DFT results

La2Cu2O5 (C2/c) | r2SCAN+rVV10 | largest atomic moment 0.47 μB | magnetisation 0.00 T | lead of parallel spins over the best other order -68.4 meV per magnetic atom
La<sub>2</sub>Cr<sub>2</sub>O<sub>3</sub>Se<sub>2</sub> (No. 139) | DFT (r2SCAN) | volume 17.5 Å³ per atom
barium magnesium arsenide (BaMg<sub>2</sub>As<sub>2</sub>) (No. 139) | HSEsol | theoretical least direct gap 1.57 eV | density 4.45 g/cm³ | energy above competing phases 36 meV/atom
Rb<sub>3</sub>SbS<sub>2</sub>F<sub>4</sub> (No. 156) | r2SCAN+rVV10 | net moment 0.00 μB per atom
cadmium vanadium fluoride (CdVF<sub>4</sub>) (No. 109) | DFT (r2SCAN) | density 4.81 g/cm³ | energy above competing phases 80 meV/atom | cohesive energy 4.28 eV/atom
intermetallic Ca<sub>4</sub>Ga<sub>3</sub> (No. 123), element: Li | derived from the filling of voids (a learned potential's choice of filling) | capacity on filling it with Li 71 mAh/g
strontium gadolinium molybdenum oxide (Sr<sub>2</sub>GdMoO<sub>6</sub>) (No. 14) | r2SCAN+U | largest atomic moment 6.82 μB | magnetisation 0.00 T | lead of parallel spins over the best other order -3 meV per magnetic atom
magnesium vanadium oxide (Mg<sub>3</sub>V<sub>2</sub>O<sub>5</sub>) (No. 3) | r2SCAN+U | volume 9.6 Å³ per atom
Ca<sub>4</sub>SbI<sub>5</sub> (No. 12) | r2SCAN+rVV10 | net moment 0.00 μB per atom
Li<sub>2</sub>Th<sub>3</sub>Sb<sub>2</sub>O<sub>4</sub> (No. 166) | DFT (r2SCAN) | energy of formation -2.59 eV per atom
lutetium nickel silicide (LuNiSi) (No. 189) | DFT (r2SCAN) | net moment 0.00 μB per atom
CaZnF4 (I41/a) | DFT (r2SCAN) | energy of formation -3.41 eV per atom
MnS (P3m1) | DFT (r2SCAN) | energy of formation -1.12 eV per atom [measured: MnS (Fm-3m): formation enthalpy -214 kJ/mol (298 K, thermochemical tables)]
copper scandium sulfide (CuScS<sub>2</sub>) (No. 156) | DFT (r2SCAN) | energy to give off solid S 0.96 eV per atom | mass that the first step gives off as S 9.3 %
CdNiF5 (P-1) | r2SCAN+U | density 4.83 g/cm³
intermetallic Ho<sub>5</sub>In<sub>3</sub> (No. 127) | DFT (r2SCAN) (remark: 4f levels left out) | theoretical band gap 0.00 eV
NaWO3 (Pm-3m) | r2SCAN+rVV10 | density 7.31 g/cm³ | cohesive energy 5.94 eV/atom | states at Fermi level 0.19 per eV per atom
RbCoF4 (P21/c) | r2SCAN+U fit to orders, Monte Carlo | Néel temperature by the fit to orders 177 K
MnVOF<sub>3</sub> (No. 38) | r2SCAN+rVV10 | largest atomic moment 4.06 μB | magnetisation 0.49 T | lead of parallel spins over the best other order 35.5 meV per magnetic atom
nickel iridium silicide (Ni<sub>2</sub>IrSi) (No. 140) | DFT (r2SCAN) | shear modulus 79 GPa | Young's modulus 214 GPa
BiOF (No. 37) | hybrid DFT (HSE06) | volume 31.2 Å³ per atom [measured: BiOF (P4/nmm): volume 14.66 Å³/atom (diffraction)]
iron gold fluoride (FeAuF<sub>6</sub>) (No. 87) | r2SCAN+U | largest atomic moment 3.96 μB | magnetisation 0.29 T | lead of parallel spins over the best other order 87 meV per magnetic atom
MnSiB (No. 31) | DFT (PBE) | largest atomic moment 0.54 μB | magnetisation 0.00 T | size of the spin polarisation at Fermi level 0.0 % | lead of parallel spins over the best other order -14 meV per magnetic atom
TlCu2VS4 (P-42m) | hybrid DFT (HSE06) | theoretical least direct gap 2.16 eV
potassium iron chloride (K<sub>2</sub>FeCl<sub>6</sub>) (No. 225) | DFT (PBE) | volume 26.7 Å³ per atom
copper zinc gallium sulfide (CuZnGa<sub>4</sub>S<sub>8</sub>) (No. 1) | DFT (PBEsol) (remark: the magnetic order is undecided) | net moment 0.04 μB per atom
LaAgOS (No. 129) | r2SCANh | theoretical band gap 2.40 eV
Na5Cu3Au2O10 (C2/m) | r2SCAN+rVV10 | bulk modulus 79 GPa
cubic Na<sub>3</sub>Sb | hybrid DFT (HSE06) | theoretical band gap 1.15 eV [measured: Na3Sb (α, P63/mmc): band gap 1.1 eV]
K2RhS2 (Immm) | DFT (r2SCAN) | energy of formation -0.98 eV per atom
magnesium bismuth iodide (Mg<sub>2</sub>BiI) (No. 164) | hybrid DFT (HSE06) | theoretical band gap 1.24 eV
rubidium nickel telluride (Rb<sub>2</sub>Ni<sub>3</sub>Te<sub>4</sub>) (No. 69) | DFT (PBE) | energy of formation -0.45 eV per atom